Calculated properties

MoCl3 (space group Fddd); r2SCAN+U+rVV10; calculated band gap: 3.72 eV
1T-ZrSe2 (space group P-3m1); HSE06; calculated least direct gap: 1.86 eV; vs expt.: smallest direct gap 1.61 eV